{"formula": "Mn2NiAl3", "sg": "P4/mmm, tetragonal", "xc": "LAK", "magnetic moment [μB per atom]": 0.88}
{"formula": "ScNb2O6", "sg": "P21/c, monoclinic", "xc": "MACE-MPA-0 (machine-learned potential)", "lowest optical phonon at the zone centre (negative if imaginary) [cm⁻¹]": 67.88}
{"formula": "TaCo2Al", "sg": "Fm-3m, cubic", "case": "(001) biaxial strain, ε = -1%", "xc": "DFT-PBEsol", "remark": "doubtful: the smearing may have much effect on the result", "magnetic moment [μB per atom]": 0.49, "measured": "unstrained TaCo2Al (Fm-3m): saturation moment per atom = 0.375 μB"}
{"formula": "MgMnCuPt", "sg": "F-43m, cubic", "xc": "DFT-HSE06", "remark": "not the ground state", "calculated band gap [eV]": 0.00}